Simulation summary

Formula	Space group	Case	Method	Remark	Calculated energy band gap [eV]	measured
pentacopper silicide (Cu₅Si)	R32, No. 155	fixed Cu₅Ge cell	PBEsol	-	0.00	-
Mo3VSi4	Pmmm	-	r2SCAN	-	0.00	-
LiZn2GaS4	I-42m	-	WC	-	2.57	-
Sn₂GeSi₅	P-42m, No. 111	-	LDA	doubtful: the gap is so narrow that the bands may be crossed or inverted	0.13	-
CoNi3Mn4	Im-3m	-	HSE06	-	0.00	-
SnGeSi₄	I-4m2, No. 119	-	HSE06	-	0.86	-
Au₂SbTe	Cm, No. 8	-	HSEsol	-	0.00	-
Ag2TeI4	I4/m	+0.8% biaxial strain in the (100) plane	GFN1-xTB (tight binding)	-	2.56	-
BaNiO3	P63mc	+1% biaxial strain in the (0001) plane	r2SCANh	-	2.74	-
Ta2WB4	Immm	-	r2SCAN+SOC	-	0.00	-
β-magnesium silicide	-	+2% biaxial strain in (111), no Poisson relaxation	HSE06	-	0.52	unstrained Mg2Si (Fm-3m): band gap 0.77 eV (extrapolated to 0 K)
Ag3PS4	Pmn21	+1% biaxial strain in the (100) plane	PBEsol	-	0.91	unstrained Ag3PS4 (Pmn21): optical gap 2.43 eV (at room temperature, by diffuse reflectance)